Relaxed structures from a DFT study of Be on Ca's site in CaF2 (Fm-3m)

They can include metastable forms and reference structures, such as a clean host or a free molecule. Learned potentials proposed many of the starting structures, and made any amorphous part.

A periodic cell (BeCa38F78, charge +3, atomic moments summing to 0.9 μB), relaxed in r2SCAN:
117
Lattice="-8.1575 5.4383 8.1575 -8.1575 -8.1575 5.4383 8.1575 5.4383 8.1575" pbc="T T T"
Ca -2.77 0.01 2.802
F -1.344 -1.355 3.943
F 1.349 1.42 3.921
F -4.067 -4.07 4.04
F -1.371 1.391 4.032
F -4.081 -1.377 4.07
F -4.087 1.344 4.093
Ca -5.374 -5.343 5.36
Ca -2.71 -2.72 5.424
Ca -5.453 -0.055 5.418
Ca -0.006 0.009 5.439
Ca -2.701 2.708 5.45
Ca 2.741 2.796 5.457
F -7.788 -7.448 5.674
F -1.343 -1.371 6.72
F 1.384 1.372 6.716
F -9.32 -6.885 6.771
F -6.795 -4.285 6.8
F -4.085 -4.084 6.762
F -6.801 -1.416 6.813
F -4.076 -1.386 6.783
F -6.797 1.335 6.758
F -4.056 1.308 6.752
F -1.343 1.365 6.765
F -4.128 4.023 6.843
F -1.396 4.115 6.811
F 1.372 4.105 6.804
F 4.149 4.097 6.802
F -7.018 4.078 7.138
Ca -2.715 -0.014 8.12
Ca -5.404 2.536 8.085
Ca -0.014 2.747 8.119
Ca -5.425 -2.706 8.168
Ca -8.163 0.002 8.177
Ca -8.212 -5.298 8.267
F -8.766 3.987 9.203
F -1.32 -1.332 9.43
F -6.809 -4.022 9.539
F -4.085 -4.041 9.505
F -9.533 -1.324 9.519
F -6.799 -1.325 9.516
F -4.074 -1.326 9.503
F -6.809 1.398 9.519
F -4.076 1.378 9.515
F -1.422 1.436 9.477
F 1.335 1.351 9.459
F -1.521 4.113 9.522
F 1.349 4.075 9.509
F 4.234 4.089 9.523
F -9.529 -4.023 9.563
F -9.532 1.414 9.555
F -6.219 4.09 9.617
F -4.18 4.085 9.558
Ca -0.169 0.148 10.837
Ca 2.708 2.718 10.847
Ca -8.163 -2.662 10.903
Ca -2.733 -2.628 10.868
Ca -10.872 0.017 10.858
Ca -5.441 -0.003 10.889
Ca -2.725 2.7 10.939
Ca -0.015 5.434 10.876
Ca -8.114 2.629 10.973
Ca -5.317 5.492 11.152
F -1.522 -1.15 12.088
F -12.308 -1.371 12.234
F -9.569 -1.336 12.244
F 1.344 1.305 12.217
F -4.099 1.382 12.248
F 1.357 4.04 12.226
F -1.344 4.098 12.25
F -1.353 6.811 12.226
F 1.36 6.786 12.226
F -6.828 -1.348 12.257
F -4.143 -1.343 12.255
F -9.511 1.35 12.265
F -6.781 1.352 12.287
F -1.384 1.462 12.272
F -6.779 4.098 12.303
F -4.03 4.083 12.29
F -4.022 6.855 12.32
Ca 0 8.114 13.542
Ca -10.896 -2.656 13.563
Ca -5.42 -2.708 13.599
Ca -8.165 -0.016 13.63
Ca -2.75 0.037 13.551
Ca 0.007 2.715 13.609
Ca -2.658 5.451 13.635
Ca -5.433 2.706 13.669
F -12.478 -1.367 14.982
F -9.599 -1.353 14.964
F -6.778 -1.372 14.965
F -3.959 -1.348 14.983
F -1.374 1.321 14.982
F -9.54 1.351 14.986
F -6.816 1.353 15.011
F -4.082 1.373 14.975
F -4.065 4.112 14.963
F -1.335 4.086 14.967
F -4.042 6.833 14.965
F -1.332 6.88 14.97
F -6.799 4.084 15.126
F -1.259 9.758 15.067
Be -0.104 10.102 16.059
Ca -10.894 0.036 16.337
Ca -5.427 -0.016 16.312
Ca -8.212 2.666 16.318
Ca -2.712 2.744 16.302
Ca -5.384 5.509 16.282
Ca -2.713 8.143 16.304
F -4.021 1.315 17.66
F -4.096 4.066 17.667
F -4.075 6.817 17.66
F -9.529 1.36 17.751
F -6.767 1.37 17.777
F -6.774 4.095 17.864
Ca -5.276 2.609 18.988
F -6.886 3.991 19.877

A periodic cell (BeCa19F40), relaxed in r2SCAN with forces of up to 0.11 eV/Å left:
60
Lattice="-2.7192 5.4383 8.1575 8.1575 5.4383 2.7192 -8.1575 5.4383 -2.7192" pbc="T T T"
F -4.202 4.037 -1.342
F -6.51 7.066 -1.115
Ca -2.752 2.717 -0.055
Ca 0.015 5.417 0.012
Ca -5.456 5.462 -0.02
Be 0.006 10.866 0.015
Ca -2.684 8.133 0.065
F 0.977 9.96 0.958
F -1.348 3.879 1.329
F -4.071 6.774 1.34
F -4.09 4.063 1.397
F 1.409 4.216 1.361
F -1.345 6.612 1.413
F 3.979 6.747 1.383
F 1.326 6.958 1.364
F -4.147 9.517 1.355
F -6.806 6.725 1.451
F -1.565 9.211 1.626
Ca 0.058 2.678 2.698
Ca -2.725 5.372 2.729
Ca -5.424 8.118 2.731
Ca -2.686 10.784 2.707
Ca 2.733 5.432 2.753
Ca -0.056 8.098 2.776
F 7.234 6.362 3.7
F -9.297 9.22 3.848
F -1.354 4.06 3.984
F -4.042 6.723 4.009
F 1.388 9.444 3.97
F -1.358 12.21 3.95
F 1.341 4.028 4.092
F 1.397 6.743 4.109
F 4.215 6.799 4.107
F -6.706 9.516 4.103
F -4.035 9.467 4.089
F -4.092 12.18 4.073
F -1.335 6.773 4.23
F -1.337 9.503 4.197
Ca 2.734 8.12 5.45
Ca 0.039 10.813 5.448
Ca -5.429 10.867 5.428
Ca -2.632 13.533 5.401
Ca -0.012 5.341 5.473
Ca -2.748 8.119 5.481
F -4.346 7.064 6.581
F 1.248 6.798 6.792
F 1.4 9.5 6.783
F -4.101 9.656 6.818
F -1.346 12.05 6.764
F -6.671 12.185 6.795
F 1.382 12.212 6.84
F -4.015 12.395 6.815
F -1.339 9.319 6.852
F 4.08 9.446 6.935
F -1.782 6.355 7.21
Ca -0.005 13.568 8.112
Ca 0.06 8.156 8.234
Ca 2.761 10.903 8.2
F 1.508 9.476 9.522
F 4.47 9.956 9.961

A periodic cell (BeCa38F78, charge +2), relaxed in r2SCAN with forces of up to 0.13 eV/Å left:
117
Lattice="-8.1575 5.4383 8.1575 -8.1575 -8.1575 5.4383 8.1575 5.4383 8.1575" pbc="T T T"
Ca -2.792 0.014 2.782
F -1.377 -1.366 3.978
F -1.381 1.375 4.031
F -4.084 -4.07 4.089
F -4.098 -1.35 4.092
F -4.11 1.374 4.094
F 1.345 1.372 4.137
Ca -2.733 -2.722 5.444
Ca -5.46 -0.003 5.43
Ca -0.01 0.013 5.417
Ca -2.715 2.72 5.418
Ca 2.699 2.739 5.442
Ca -5.414 -5.412 5.514
F -9.363 -6.792 6.761
F -4.079 -4.067 6.812
F -6.79 -3.985 6.793
F -4.082 -1.358 6.794
F -1.35 -1.371 6.794
F -6.81 -1.262 6.804
F -4.046 1.322 6.792
F -1.366 1.351 6.765
F 1.346 1.363 6.804
F -6.795 1.577 6.793
F -4.281 4.066 6.775
F -1.443 4.086 6.79
F 1.323 4.096 6.799
F 4.049 4.087 6.808
F -6.67 -6.644 6.949
F -7.182 5.233 7.933
Ca -0.02 2.725 8.128
Ca -8.098 -5.381 8.193
Ca -5.437 -2.681 8.174
Ca -8.167 0.037 8.156
Ca -2.695 -0.044 8.151
Ca -5.298 2.576 8.182
Ca 2.722 5.43 8.166
F -7.005 3.99 9.101
F 6.776 4.463 9.157
F -4.08 -4.094 9.511
F -9.506 -4.045 9.523
F -6.791 -4.026 9.533
F -4.06 -1.379 9.531
F -9.514 -1.288 9.513
F -6.801 -1.292 9.524
F -4.037 1.303 9.537
F -1.363 1.35 9.498
F 1.346 1.355 9.507
F -9.515 1.504 9.509
F -4.189 4.059 9.521
F -1.416 4.058 9.495
F 1.362 4.057 9.506
F 4.124 4.066 9.536
F -1.349 -1.385 9.614
F -6.764 1.448 9.561
Ca -0.016 0.038 10.803
Ca -0.009 5.383 10.846
Ca -2.728 -2.804 10.864
Ca -8.173 -2.684 10.885
Ca -10.888 0.036 10.87
Ca -5.421 -0.029 10.909
Ca -8.177 2.654 10.943
Ca -2.735 2.713 10.883
Ca 2.724 2.693 10.865
Ca -5.41 5.529 10.903
F -6.811 4.088 12.08
F -4.023 -1.354 12.244
F -12.317 -1.34 12.209
F -9.557 -1.349 12.233
F -1.376 1.231 12.214
F 1.354 1.204 12.226
F -9.522 1.354 12.238
F -4.1 1.375 12.248
F -1.365 4.005 12.226
F 1.358 4.008 12.231
F -4.104 4.08 12.225
F -1.401 6.722 12.185
F 1.323 6.747 12.216
F -4.087 6.812 12.235
F -6.788 -1.358 12.252
F -6.812 1.358 12.272
F -1.364 -1.732 12.578
Ca -0.121 8.044 13.496
Ca -10.909 -2.715 13.585
Ca -8.161 -0.021 13.622
Ca -2.789 0.066 13.619
Ca -5.456 2.729 13.6
Ca 0 2.703 13.594
Ca -2.739 5.395 13.578
Be -0.934 -2.436 13.857
F -1.376 9.353 14.804
F -12.188 -1.37 14.934
F -9.502 -1.389 14.938
F -1.366 1.328 14.95
F -9.518 1.359 14.928
F -1.345 4.05 14.944
F -6.817 4.08 14.919
F -4.091 4.071 14.946
F -1.376 6.71 14.936
F -4.088 6.797 14.922
F -6.772 -1.371 14.962
F -4.023 -1.351 14.975
F -6.807 1.358 15.038
F -4.111 1.366 14.962
Ca -2.739 8.147 16.235
Ca -10.879 -0.011 16.287
Ca -5.46 -0.008 16.339
Ca -8.167 2.71 16.321
Ca -2.687 2.73 16.29
Ca -5.439 5.462 16.276
F -9.513 1.329 17.593
F -4.054 1.367 17.647
F -4.043 4.105 17.631
F -4.08 6.798 17.647
F -6.778 4.088 17.697
F -6.791 1.34 17.896
Ca -5.323 2.769 18.905
F -6.929 3.838 20.387

A periodic cell (BeCa19F40, charge -2), relaxed in r2SCAN:
60
Lattice="-2.7192 5.4383 8.1575 8.1575 5.4383 2.7192 -8.1575 5.4383 -2.7192" pbc="T T T"
F -6.55 7.024 -1.224
Ca -2.918 2.794 -0.183
Ca -5.547 5.348 -0.107
Ca -2.787 8.102 -0.017
Be -0.443 10.177 0.621
F -1.355 3.78 1.201
F -1.506 6.578 1.183
F 1.384 4.145 1.299
F 1.186 6.699 1.323
F -4.174 6.832 1.316
F -4.146 9.575 1.318
F -4.008 4.179 1.403
F -6.847 6.803 1.396
F -1.55 9.206 1.549
F 2.569 8.405 2.517
Ca 0.053 2.663 2.621
Ca -2.734 5.488 2.692
Ca 2.696 5.507 2.677
Ca -5.484 8.188 2.682
Ca -2.693 10.84 2.703
Ca 0.201 8.219 2.754
F -9.24 9.313 3.758
F -1.369 4.12 3.892
F 7.062 6.141 3.854
F -1.336 6.853 3.945
F -6.666 9.678 3.938
F 1.326 4.069 3.974
F -4.075 6.799 4.003
F -4.022 9.506 4.021
F -4.012 12.284 3.988
F -1.365 12.285 3.986
F 1.417 6.745 4.149
F 4.247 6.82 4.062
F -1.328 9.586 4.134
F 1.315 9.616 4.254
Ca 2.766 8.218 5.346
Ca -5.393 10.969 5.324
Ca 0 5.47 5.398
Ca -2.687 8.164 5.426
Ca -2.632 13.639 5.407
Ca -0.003 10.95 5.496
F -1.241 6.901 6.636
F -4.251 7.066 6.629
F -6.744 9.642 6.563
F -4.083 9.671 6.694
F -6.727 12.221 6.738
F -4.082 12.427 6.68
F 1.448 6.928 6.754
F -1.353 9.537 6.792
F 1.401 9.615 6.836
F -1.42 12.192 6.793
F 1.338 12.352 6.823
F 4.086 9.541 6.93
Ca 0.015 8.156 8.11
Ca -2.759 10.828 8.11
Ca 2.742 10.966 8.189
Ca -0.192 13.696 8.274
F 1.279 12.159 9.42
F 1.439 9.508 9.498
F 4.25 9.808 10.054

A periodic cell (BeCa19F40, charge -2), relaxed in r2SCAN:
60
Lattice="-2.7192 5.4383 8.1575 8.1575 5.4383 2.7192 -8.1575 5.4383 -2.7192" pbc="T T T"
F -6.899 6.264 -1.69
Ca -2.653 2.695 -0.056
Ca -5.386 5.453 -0.036
Ca -2.603 8.294 0.091
Be 0.512 10.289 0.588
F -1.286 6.735 1.223
F -6.757 6.895 1.235
F -4.187 9.638 1.213
F -4.021 4.095 1.253
F 1.365 6.731 1.289
F -4.11 6.797 1.257
F 1.327 3.877 1.381
F -1.325 4.176 1.386
F 1.572 9.321 1.517
F -2.491 8.453 2.476
Ca -2.719 5.548 2.624
Ca -5.338 8.242 2.633
Ca -2.6 10.784 2.627
Ca 2.653 5.489 2.672
Ca -0.162 8.203 2.688
Ca -0.099 2.744 2.761
F -1.355 6.68 4.029
F -4.125 6.801 3.985
F 4.006 6.819 3.992
F -6.853 9.531 4.028
F -4.04 12.264 4.008
F 1.306 4.161 4.077
F 1.303 6.879 4.058
F -4.161 9.607 4.089
F 1.43 9.618 4.096
F -1.343 12.219 4.142
F -1.341 4.051 4.257
F 6.571 7.075 4.285
F -1.251 9.579 4.259
F -9.632 9.878 4.588
Ca -2.737 8.159 5.299
Ca 2.764 8.181 5.363
Ca -5.408 10.941 5.424
Ca 0.074 10.94 5.434
Ca -2.792 13.597 5.407
Ca -0.034 5.528 5.491
F -4.142 6.909 6.623
F -1.197 7.121 6.563
F 4.145 9.568 6.629
F -6.706 9.568 6.729
F 1.406 12.298 6.731
F 1.442 6.807 6.78
F -3.998 9.531 6.772
F 1.432 9.522 6.759
F -4.044 12.176 6.763
F -6.817 12.311 6.774
F -1.318 12.434 6.759
F -1.229 9.73 6.885
Ca 0.024 8.18 8.098
Ca -2.69 10.875 8.119
Ca 2.744 10.904 8.133
Ca 0.056 13.607 8.136
F 3.817 9.296 9.196
F 1.249 9.621 9.45
F 1.339 12.285 9.469

A periodic cell (BeCa19F40, charge -2), relaxed in r2SCAN with forces of up to 0.16 eV/Å left:
60
Lattice="-2.7192 5.4383 8.1575 8.1575 5.4383 2.7192 -8.1575 5.4383 -2.7192" pbc="T T T"
F -6.617 6.943 -1.191
Ca -2.706 8.144 -0.062
Ca -5.441 5.438 -0.009
Ca -2.676 2.63 0.115
Be -0.848 10.888 0.751
F -1.113 9.499 1.149
F -1.289 4.202 1.242
F -4.139 4.104 1.319
F 1.33 4.087 1.323
F -4.058 6.799 1.301
F 4.031 4.039 1.373
F 4.014 6.75 1.399
F -6.781 6.76 1.422
F 1.344 6.768 1.39
F -1.363 6.871 1.354
F -3.951 9.497 1.385
F 1.494 9.417 1.498
Ca -0.116 2.646 2.665
Ca -2.692 5.374 2.668
Ca 2.672 5.369 2.706
Ca -5.401 8.148 2.702
Ca 0.048 8.133 2.749
Ca -2.785 11.068 2.818
F -4.042 6.787 3.968
F -1.365 6.787 4.023
F -9.405 9.437 4.031
F -1.367 9.531 3.97
F 1.385 4.021 4.07
F -1.289 4.141 4.082
F 3.888 6.687 4.062
F 1.318 6.773 4.101
F -6.737 9.511 4.085
F -4.067 9.543 4.067
F 1.352 9.483 4.156
F -4.132 12.26 4.207
F -1.289 12.177 4.271
F 5.703 7.891 5.174
Ca -2.7 8.145 5.412
Ca -2.679 13.674 5.449
Ca -0.006 5.441 5.487
Ca 2.777 8.158 5.46
Ca -5.416 10.836 5.477
Ca 0.054 10.854 5.492
F -4.266 7.017 6.56
F -1.273 6.897 6.683
F 1.406 6.779 6.807
F -6.71 9.477 6.823
F -1.329 9.544 6.764
F 1.392 9.494 6.842
F -4.002 9.579 6.773
F 4.085 9.566 6.792
F -6.728 12.203 6.771
F 1.397 12.248 6.825
F -4.023 12.257 6.811
F -1.304 12.234 6.86
Ca -0.032 8.112 8.142
Ca -2.679 10.913 8.125
Ca 2.731 10.896 8.177
Ca 0.017 13.623 8.191
F 4.004 9.494 9.44

A periodic cell (BeCa19F40, charge -3, atomic moments summing to 0.4 μB), relaxed in r2SCAN:
60
Lattice="-2.7192 5.4383 8.1575 8.1575 5.4383 2.7192 -8.1575 5.4383 -2.7192" pbc="T T T"
F -4.105 3.985 -1.286
F -4.01 6.814 -1.289
F -6.85 6.817 -1.238
Ca -5.437 5.453 -0.062
Ca -2.73 2.63 0.026
Ca -2.714 8.2 0.009
Ca -0.055 5.445 0.072
F 1.162 9.834 1.071
F -4.162 4.043 1.332
F -1.446 4.074 1.338
F -4.123 6.799 1.332
F 3.965 4.048 1.365
F -6.813 6.717 1.407
F -1.44 6.737 1.382
F 3.9 6.74 1.385
F 1.247 6.961 1.41
F -4.178 9.511 1.366
F 1.251 4.107 1.451
F -1.526 9.351 1.542
Ca -2.828 5.374 2.697
Ca 2.623 5.386 2.731
Ca -2.752 10.831 2.738
Ca -0.093 2.699 2.765
Ca -5.486 8.119 2.755
Ca -0.182 8.104 2.884
F -9.279 9.155 3.736
F 1.338 9.498 3.914
F -1.484 4.045 3.965
F -4.201 6.673 3.99
F -1.573 6.684 4.027
F 1.313 6.689 4.026
F 1.283 4.007 4.138
F 3.967 6.765 4.089
F -4.066 9.407 4.12
F -6.695 9.484 4.114
F -4.013 12.153 4.098
F -1.463 9.574 4.157
F -1.34 12.206 4.18
F 6.606 6.876 4.263
Ca 2.589 8.13 5.39
Ca -2.774 13.581 5.439
Ca -5.442 10.807 5.494
Ca -0.062 10.795 5.503
Ca -2.629 8.046 5.62
Be -9.624 11.209 5.592
Ca -0.076 5.542 5.65
F -0.211 7.91 5.651
F -4.406 7 6.567
F 4.004 9.415 6.73
F 1.405 9.585 6.787
F -4.089 12.205 6.836
F 1.27 12.239 6.829
F 1.634 6.773 6.859
F -4.092 9.547 6.858
F -1.416 12.131 6.881
F -1.438 9.58 6.973
Ca 0.018 8.052 8.006
Ca -0.066 13.661 8.136
Ca 2.679 10.854 8.189
F 3.927 9.402 9.403

A periodic cell (BeCa19F40, charge -3, atomic moments summing to 0.4 μB), relaxed in r2SCAN with forces of up to 0.17 eV/Å left:
60
Lattice="-2.7192 5.4383 8.1575 8.1575 5.4383 2.7192 -8.1575 5.4383 -2.7192" pbc="T T T"
Be -7.201 5.378 -1.844
F -4.132 6.822 -1.35
Ca -2.736 2.653 -0.053
Ca -5.368 5.254 0.021
Ca -2.766 8.178 -0.041
F 1.117 1.451 1.113
F -1.43 6.709 1.211
F -1.344 4.072 1.265
F 1.204 6.749 1.284
F -4.115 6.793 1.335
F -6.774 6.853 1.272
F -4.234 9.55 1.29
F -3.952 4.069 1.413
F 1.345 4.059 1.358
F 4.002 4.102 1.354
F -1.702 9.205 1.6
F 2.49 8.421 2.495
Ca -0.064 2.712 2.684
Ca -2.685 5.501 2.667
Ca 2.633 5.54 2.672
Ca -5.466 8.186 2.667
Ca 0.125 8.356 2.676
Ca -2.679 10.865 2.693
F -9.332 9.294 3.769
F -1.412 4.123 3.95
F -1.352 6.864 3.946
F 1.274 4.101 4.047
F -4.082 6.812 3.999
F -4.06 9.526 4.01
F -6.716 9.57 4.033
F -4.046 12.26 4.023
F 4.036 6.745 4.066
F 1.29 6.792 4.132
F -1.358 12.287 4.13
F 6.611 6.92 4.178
F -1.331 9.59 4.17
F 1.366 9.632 4.319
Ca -0.03 5.453 5.447
Ca -2.704 8.162 5.386
Ca 2.736 8.161 5.364
Ca -5.412 10.912 5.378
Ca -2.755 13.632 5.43
Ca -0.009 10.968 5.488
F -1.24 6.955 6.586
F -4.153 6.914 6.658
F -3.985 9.558 6.7
F 4.065 9.55 6.746
F -4.114 12.235 6.727
F 1.441 6.852 6.786
F -6.534 9.563 6.75
F -1.318 9.559 6.822
F -1.406 12.221 6.819
F 1.355 12.313 6.771
F 1.373 9.543 6.863
Ca -0.001 8.144 8.109
Ca -2.746 10.862 8.101
Ca 2.734 10.901 8.156
Ca -0.074 13.793 8.277
F 3.954 9.44 9.413
F 1.332 12.188 9.435

A periodic cell (BeCa19F40), relaxed in r2SCAN with forces of up to 0.10 eV/Å left:
60
Lattice="-2.7192 5.4383 8.1575 8.1575 5.4383 2.7192 -8.1575 5.4383 -2.7192" pbc="T T T"
F -7.047 6.233 -1.61
F -4.191 6.811 -1.374
Ca -2.727 8.188 -0.09
Ca -2.675 2.689 -0.019
Ca -5.386 5.41 0.032
Be 0.582 10.291 0.575
F -0.808 9.778 1.106
F -6.786 6.823 1.243
F 1.323 3.894 1.348
F -4.064 4.071 1.335
F 3.988 4.083 1.344
F -4.078 6.807 1.318
F -1.382 6.948 1.333
F -1.346 4.203 1.409
F 1.343 6.695 1.379
F 4.047 6.776 1.363
F -3.927 9.516 1.355
F 1.527 9.32 1.51
Ca 2.715 5.404 2.726
Ca -2.735 5.474 2.709
Ca -5.425 8.181 2.685
Ca -2.711 10.954 2.718
Ca -0.085 2.736 2.752
Ca 0.001 8.105 2.767
F -4.093 6.83 4.009
F -1.381 6.776 4.024
F -1.386 9.512 3.968
F 1.374 4.098 4.082
F 1.338 6.801 4.098
F 4.005 6.78 4.07
F -6.913 9.498 4.061
F 1.349 9.536 4.102
F -4.132 9.555 4.056
F -4.062 12.263 4.085
F -1.353 4.078 4.243
F 6.64 6.99 4.245
F -1.367 12.243 4.164
F -9.767 9.789 4.612
Ca -2.76 8.159 5.441
Ca 2.729 8.169 5.435
Ca -5.447 10.867 5.432
Ca -0.003 10.895 5.417
Ca -0.024 5.51 5.477
Ca -2.792 13.63 5.478
F -1.231 7.001 6.623
F -4.173 6.893 6.683
F 4.096 9.547 6.727
F 1.37 12.239 6.742
F 1.422 6.792 6.805
F -6.755 9.516 6.775
F 1.356 9.524 6.784
F -4.068 9.55 6.811
F -1.369 9.647 6.765
F -4.117 12.191 6.798
F -1.367 12.379 6.822
Ca -0.015 8.172 8.073
Ca -2.734 10.892 8.151
Ca 2.749 10.89 8.166
Ca 0.063 13.527 8.179
F 3.909 9.397 9.362

A periodic cell (BeCa19F40, charge +2), relaxed in HSE06:
60
Lattice="-2.7192 5.4383 8.1575 8.1575 5.4383 2.7192 -8.1575 5.4383 -2.7192" pbc="T T T"
F -4.316 4.133 -1.36
F -4.054 6.819 -1.305
F -6.73 7.089 -1.159
Ca -2.991 2.979 0.027
Ca -0.013 5.425 0.001
Ca -5.522 5.615 0.042
Ca -2.698 8.164 0.06
F -1.111 1.474 0.491
F 1.166 9.991 0.978
F 1.429 7.017 1.349
F -1.426 3.894 1.409
F 4.065 4.095 1.371
F -4.192 4.219 1.402
F 1.342 4.295 1.41
F -1.332 6.673 1.415
F -4.142 9.555 1.367
F -6.85 6.861 1.473
F -4.069 6.856 1.495
F -1.509 9.404 1.534
F 6.955 5.735 2.39
Ca 2.782 5.504 2.72
Ca -0.067 8.18 2.71
Ca 0.081 2.866 2.825
Ca -2.739 5.45 2.81
Ca -5.443 8.174 2.763
Ca -2.82 10.781 2.764
F -1.422 12.275 3.805
F 1.302 9.553 3.927
F 1.405 4.149 4.117
F 1.404 6.828 4.055
F 4.218 6.87 4.095
F -9.555 9.45 4.075
F -6.853 9.515 4.089
F -4.121 9.487 4.123
F -4.197 12.185 4.075
F -1.358 4.132 4.153
F -1.334 6.864 4.201
F -1.412 9.562 4.17
F -4.059 6.745 4.391
Be -9.938 10.516 5.06
Ca 0.079 5.472 5.368
Ca -2.711 8.239 5.422
Ca 2.669 8.168 5.422
Ca -0.013 10.866 5.394
Ca -2.777 13.5 5.352
Ca -5.524 10.896 5.453
F 1.3 9.493 6.739
F -1.357 12.184 6.71
F 1.216 6.819 6.818
F -4.19 9.356 6.808
F 4.055 9.458 6.757
F -4.079 12.16 6.807
F 1.382 12.178 6.802
F -1.412 9.388 6.863
F -1.546 6.406 7.112
Ca 2.643 10.726 8.079
Ca 0.086 13.483 8.094
Ca -0.018 8.199 8.265
F 4.061 9.458 9.431
F 1.591 12.272 9.496

A periodic cell (BeCa19F40, charge +1, net moment 1 μB), relaxed in HSE06 with forces of up to 0.28 eV/Å left:
60
Lattice="-2.7192 5.4383 8.1575 8.1575 5.4383 2.7192 -8.1575 5.4383 -2.7192" pbc="T T T"
F -4.34 6.805 -1.348
Ca -2.659 2.747 -0.037
Ca 0.012 5.455 0.016
Ca -2.807 8.103 -0.001
Ca -5.352 5.321 0.1
F 0.135 0.682 0.344
F -6.785 6.819 1.136
F -1.014 9.447 1.072
F -1.372 6.816 1.35
F 1.39 3.833 1.372
F -4 4.065 1.414
F 1.358 6.66 1.391
F -4.079 6.786 1.373
F 4.03 6.81 1.366
F -3.951 9.51 1.394
F -1.326 4.08 1.453
F 1.587 9.367 1.61
Ca 2.795 5.433 2.73
Ca 0.087 8.13 2.747
Ca -5.422 8.179 2.727
Ca -2.683 5.477 2.765
Ca -2.735 10.876 2.792
Ca -0.024 2.861 2.867
F -4.043 6.833 4.013
F -1.303 6.815 4.047
F -1.341 9.54 3.967
F 1.43 4.132 4.11
F 1.469 6.823 4.098
F 4.21 6.794 4.088
F -4.129 9.541 4.099
F -6.942 9.561 4.106
F -4.016 12.24 4.103
F -1.36 12.297 4.09
F 6.902 6.773 4.162
F 1.387 9.532 4.198
F -1.307 4.126 4.302
Ca 0.015 10.919 5.41
Ca 0.074 5.584 5.469
Ca -2.678 8.17 5.463
Ca 2.8 8.188 5.468
Ca -5.453 10.887 5.456
Ca -2.738 13.605 5.468
F -4.225 7.027 6.617
F -1.157 6.967 6.688
F 1.356 12.3 6.721
F 1.499 6.858 6.821
F -6.683 9.529 6.822
F -4.018 9.643 6.831
F -1.324 9.637 6.764
F 1.414 9.603 6.802
F -1.374 12.32 6.809
F -4.173 12.355 6.787
F 4.125 9.54 6.872
F -1.763 14.958 7.279
Ca 0.079 8.258 8.034
Be -3.015 15.495 8.004
Ca 2.725 10.994 8.134
Ca -0.004 13.603 8.23
F 1.411 9.529 9.514
F 4.075 9.764 9.623

A periodic cell (BeCa19F40), relaxed in HSE06 with forces of up to 0.13 eV/Å left:
60
Lattice="-2.7192 5.4383 8.1575 8.1575 5.4383 2.7192 -8.1575 5.4383 -2.7192" pbc="T T T"
F -7.042 6.499 -1.916
F -4.194 6.814 -1.33
Ca -5.448 5.36 -0.019
Ca -0.004 5.419 0.022
Ca -2.716 8.162 0.045
Ca -2.685 2.698 0.081
F -6.803 6.808 1.193
F -4.08 4.052 1.34
F 1.428 6.646 1.345
F -1.339 6.774 1.348
F 1.326 3.896 1.385
F -1.368 4.139 1.408
F 4.011 4.117 1.38
F -4.101 6.763 1.422
F -4.15 9.484 1.376
F 1.54 9.293 1.526
F -1.482 9.422 1.462
Ca -0.103 2.71 2.749
Ca 2.704 5.395 2.746
Ca -2.731 5.457 2.732
Ca -5.473 8.139 2.713
Ca -0.022 8.195 2.678
Ca -2.712 10.866 2.69
F -1.387 6.801 4.04
F 1.32 4.079 4.089
F 1.327 6.813 4.065
F 4.001 6.768 4.061
F -6.925 9.489 4.07
F -4.138 9.524 4.076
F -1.36 9.541 4.119
F -4.093 12.241 4.083
F -1.378 4.069 4.194
F -4.101 6.825 4.203
F 1.345 9.549 4.155
F -1.377 12.23 4.175
F 6.633 6.94 4.265
F -9.774 10.096 4.302
Ca 0.028 5.467 5.387
Ca -2.704 8.231 5.374
Ca 2.712 8.152 5.425
Ca -5.461 10.857 5.439
Ca 0.003 10.915 5.443
Ca -2.801 13.587 5.459
F -1.21 7.013 6.637
F 4.087 9.533 6.732
F 1.385 6.777 6.81
F -4.046 9.357 6.816
F -6.71 9.523 6.804
F 1.384 9.509 6.829
F -1.335 9.643 6.82
F -4.112 12.088 6.809
F 1.361 12.21 6.769
F -1.373 12.449 6.846
F -3.537 6.515 7.051
Be -2.134 6.031 7.565
Ca 0.049 8.216 8.16
Ca 2.765 10.807 8.185
Ca 0.053 13.566 8.247
F 3.885 9.291 9.375
F 1.551 12.248 9.51

A periodic cell (BeCa19F40, charge -1, net moment 1 μB), relaxed in HSE06:
60
Lattice="-2.7192 5.4383 8.1575 8.1575 5.4383 2.7192 -8.1575 5.4383 -2.7192" pbc="T T T"
F -4.203 6.817 -1.328
Ca -5.441 5.336 -0.041
Ca -0.007 5.383 0.036
Ca -2.708 8.164 0.037
Ca -2.687 2.706 0.068
F 1.107 1.092 0.803
F -6.786 6.784 1.117
F -4.087 4.058 1.337
F 1.317 3.892 1.374
F -1.393 4.139 1.371
F 4.012 4.111 1.373
F 1.413 6.652 1.368
F -4.118 6.786 1.411
F -1.345 6.777 1.354
F -4.139 9.499 1.36
F 1.562 9.275 1.502
F -1.472 9.411 1.462
Ca 2.726 5.438 2.723
Ca -2.758 5.491 2.712
Ca -5.535 8.164 2.703
Ca 0.009 8.182 2.688
Ca -2.706 10.867 2.68
Ca -0.124 2.737 2.814
F 1.371 4.138 4.023
F -1.467 4.167 4.042
F -1.38 6.824 4.029
F 1.337 6.81 4.091
F 4.012 6.783 4.066
F -4.065 9.536 4.06
F -1.321 9.548 4.106
F -6.726 9.585 4.148
F -1.436 12.185 4.129
F -4.086 12.264 4.096
F -4.086 6.836 4.208
F 1.357 9.557 4.153
F 6.639 6.956 4.262
F -9.866 10.123 4.368
Ca -2.667 8.241 5.348
Ca 0.017 5.347 5.411
Ca 2.702 8.15 5.448
Ca -0.007 10.976 5.448
Ca -5.408 10.891 5.452
Ca -2.677 13.616 5.489
F -1.213 6.986 6.625
F 4.062 9.552 6.725
F 1.383 6.797 6.829
F -4.036 9.358 6.793
F -6.693 9.53 6.807
F 1.372 9.511 6.832
F -1.331 9.584 6.807
F 1.427 12.162 6.817
F -4.124 12.098 6.852
F -1.456 12.234 6.923
F -3.561 6.562 7.063
Be -2.164 6.069 7.581
Ca 0.044 8.21 8.145
Ca 0.033 13.589 8.107
Ca 2.778 10.795 8.181
F 3.896 9.281 9.363
F 1.563 12.237 9.515
